Task: estimate the PBEsol result for Cu₂PbZrS₄ (Pm, no. 6) (remark: doubtful: the gap is so narrow that the bands may be inverted).
Answer: harmonic mean of the directional hole effective masses 0.600 m0

Q: What does AM05 give for vacancy-ordered double perovskite Rb2TeCl6 (Fm-3m) (-1.2% biaxial strain in the (001) plane)?
A: The strain-induced change in total energy is 0.479 meV per atom and the mean in-plane stress σ∥ (positive = tensile) is -0.200 GPa.

Task: estimate the PBEsol+D3 result for AgGaSeTe (I2₁2₁2₁, no. 24).
Answer: V/N 26.7 A^3/atom

Q: What does r2SCAN give for MoRe2Se4 (P1)?
A: The first-shell Mo bond distance (max.) is 2.682 Å.

Q: What does HSE06 give for TaVO₅ (Cmcm, no. 63) (keeping the TaNbO₅ lattice)?
A: The computed Eg (direct) is 1.171 eV.

Task: estimate the PBE+SOC result for bcc Sb.
Answer: V/N 27.9 A^3/atom
Experiment gives Sb (R-3m) a volume of 30.14 Å³/atom (diffraction).

Task: estimate the LDA result for Nb2TiVSe8 (C2/m) (+1.5% biaxial strain in the (001) plane).
Answer: magnetization M 0.14 Bohr magnetons per atom

Task: estimate the PET-OMat-S+D3(BJ) (machine-learned potential) result for ordered CdSe₀.₆Te₀.₄ (Imm2, no. 44) (under +2.25% shear between [100] and [001]).
Answer: strain-induced change in total energy 1.007 meV per atom and shear stress component 0.457 GPa

Q: What does HSE06+D3(BJ) give for rhombohedral Al₄C₃ (R-3m, no. 166)?
A: The computed Eg (direct) is 2.938 eV.

Task: estimate the PET-OMat-S (machine-learned potential) result for Mg₂Cd₂TeSe₃ (R3m, no. 160).
Answer: V/N 30.1 A^3/atom

Q: What does GW (G₀W₀@PBE) give for LaSbSc₂O₆ (R32, no. 155) (P = 16 GPa)?
A: The computed Eg (direct) is 1.620 eV.

Task: estimate the GW (G₀W₀@PBE) result for antifluorite Li₂Se.
Answer: computed Eg 4.46 eV

Q: What does EAM (force field) give for TaW (Pm-3m, no. 221)?
A: The ΘD (elastic) is 311.0 K.

Q: What does r2SCAN give for Cd3Mg4O7 (Imm2) (-0.5% uniaxial strain along [010])?
A: The V/N is 13.6 A^3/atom.

Task: estimate the PBE+D3(BJ) result for GaAlB₂N₄ (P-6m2, no. 187).
Answer: cell parameter a 2.908 Å, lattice parameter c 12.42 Å, mass density 3.184 g/cm³, average nearest-neighbor distance ⟨dNN⟩ 1.679 Å, minimum first-shell distance around Al 1.679 Å and first-shell Al bond distance (max.) 1.679 Å

Task: estimate the PET-OMAD-S (machine-learned potential) result for MgPbSSe (R3m, no. 160) (-2.4% biaxial strain parallel to (11-20)).
Answer: strain-induced change in total energy 9.004 meV per atom and mean in-plane stress σ∥ (positive = tensile) -2.705 GPa

Task: estimate the r2SCAN result for MnFeNi₆ (P4/mmm, no. 123).
Answer: magnetization M 0.96 Bohr magnetons per atom

Q: What does PBEsol give for ordered Ga₀.₅Al₀.₅N (P4/mmm, no. 123)?
A: The total energy with respect to the Pm-ordered phase is 10.66 meV per atom.

Q: What does PBEsol give for HfZrMo₂C₄ (C2/m, no. 12) (-0.8% biaxial strain parallel to (001))?
A: The cell parameter a is 10.43 Å, the lattice constant b is 3.128 Å, the lattice parameter c is 5.507 Å, the mass density is 9.569 g/cm³, the average nearest-neighbor distance ⟨dNN⟩ is 2.189 Å and the minimum first-shell distance around Mo is 2.157 Å.

Task: estimate the rVV10 result for Pb3Cd3STe5 (Pmmm) (remark: doubtful).
Answer: electronic density of states near the Fermi level (within about 0.4 eV) 0.201 states/eV per atom

Task: estimate the optB88-vdW result for Li2ZnSnSe4 (I-4) (-1% biaxial strain in the (001) plane).
Answer: harmonic mean of the directional hole effective masses 0.427 m0, strain-induced change in total energy 0.554 meV per atom and mean in-plane stress σ∥ (positive = tensile) -0.342 GPa

Q: What does PBEsol give for MnS2 (Pa-3)?
A: The electronic density of states near the Fermi level (within about 0.4 eV) is 0.657 states/eV per atom, the spin polarization P close to the Fermi level is -95.02 % and the maximum spin magnetic moment on a single atom is 1.032 μ_B.
Experimentally, MnS2 (pyrite, Pa-3) has an ordered moment of 5 μB (for Mn).

Task: estimate the PBEsol result for Cs₆OCl₄ (R-3c, no. 167).
Answer: mass density 3.872 g/cm³, average nearest-neighbor distance ⟨dNN⟩ 3.050 Å, cell parameter a 13.11 Å, lattice parameter c 16.51 Å and mean first-shell distance ⟨R⟩ for the Cl site 3.548 Å
Experiment gives it a = 13.247, c = 16.58 Å (diffraction).

Task: estimate the LDA result for Zr4CN3 (Cmmm) (+2% uniaxial strain along [001], other dimensions held).
Answer: computed Eg 0.00 eV